Simulation summary

beta-germanium tetrabromide, at 1 GPa
functional: DFT-LDA
theoretical minimum direct energy gap: 2.709 eV

trigonal selenium
functional: rev-vdW-DF2
theoretical minimum direct energy gap: 0.512 eV
measured: smallest direct gap = 1.95 eV (at an unstated temperature)

ordered CaSn₀.₅Ge₀.₅F₄ [P4mm]
functional: DFT-LDA
theoretical minimum direct energy gap: 3.679 eV

W4Se7Te [P3m1], -4.5% biaxial strain in the (0001) plane, other dimensions held
functional: GGA-PBE
theoretical minimum direct energy gap: 0.977 eV

BaCaZr2O6 [Amm2]
functional: HSE06@PBE
theoretical minimum direct energy gap: 5.647 eV

PbF₂ (lead fluoride) [P2₁2₁2₁]
functional: B3LYP
theoretical minimum direct energy gap: 6.048 eV
measured: PbF2 (CaF2 type, Fm-3m): band gap = 5.0 eV (approximate)

wolframite-type ScTaO4 [P2/c]
functional: RPBE
theoretical minimum direct energy gap: 4.089 eV

ordered Ga₀.₅Al₀.₅N [Pmc2₁]
functional: GGA-PBEsol
theoretical minimum direct energy gap: 2.963 eV

CuPt-ordered In₀.₅Al₀.₅P [R3m], at 2 GPa
functional: GW (G0W0@PBEsol)
theoretical minimum direct energy gap: 2.496 eV
measured: In0.5Al0.5P (alloy, F-43m): smallest direct gap = 2.61 eV (film, 6e+17 carriers per cm³, p-type cladding layer in laser structure, photoreflectance)

hexagonal tungsten disilicide
functional: HSE06 hybrid DFT
theoretical minimum direct energy gap: 1.144 eV

Mg2SnSiN4 [I-4], +3% biaxial strain in the (001) plane
functional: PBE0@PBE
theoretical minimum direct energy gap: 4.187 eV

Mg₃SSeTe [P3m1], +1% uniaxial strain along [11-20]
functional: DFT-LDA
theoretical minimum direct energy gap: 1.190 eV

LiAgGa2S4 [I-42m]
functional: PBEsol+D3
theoretical minimum direct energy gap: 1.577 eV

Sc₂Ge₂Te₅ [P3̄m1], at 8 GPa
functional: PBEsol0
theoretical minimum direct energy gap: 1.203 eV

tetragonal lead titanate
functional: HSE06 hybrid DFT
theoretical minimum direct energy gap: 3.559 eV

LiPtO₆Cl [P312]
functional: HSE06 hybrid DFT
theoretical minimum direct energy gap: 2.860 eV

nitratine (NaNO3) [R-3c], +2.4% biaxial strain in the (0001) plane, other dimensions held
functional: HSE06@PBE
theoretical minimum direct energy gap: 5.418 eV

delafossite LuAgO₂ [R3̄m], +1.5% uniaxial strain along [11-20]
functional: r2SCAN meta-GGA
theoretical minimum direct energy gap: 3.384 eV

SrPbZr₂O₆ [Pmm2]
functional: HSE06@PBE
theoretical minimum direct energy gap: 4.975 eV

Sc2GaN3 [P-3m1], on the lattice of Sc2AlN3
functional: HSEsol
theoretical minimum direct energy gap: 3.083 eV

GeCTe4 [C2]
functional: GGA-PBE
theoretical minimum direct energy gap: 0.556 eV

ordered SnSe₁.₂₅S₀.₇₅ [Cm], +4.5% uniaxial strain along [001], other dimensions held
functional: HSE06@PBE
theoretical minimum direct energy gap: 1.479 eV

InTe (indium monotelluride) [P6₃/mmc]
functional: PBE+D3(BJ)
theoretical minimum direct energy gap: 0.317 eV
measured: InTe (P63/mmc): band gap = 2.1 eV (film, 1 layer, scanning tunnelling spectroscopy)

HfSSe [P2/m], +0.75% biaxial strain in the (100) plane
functional: GW (G0W0@LDA)
theoretical minimum direct energy gap: 1.304 eV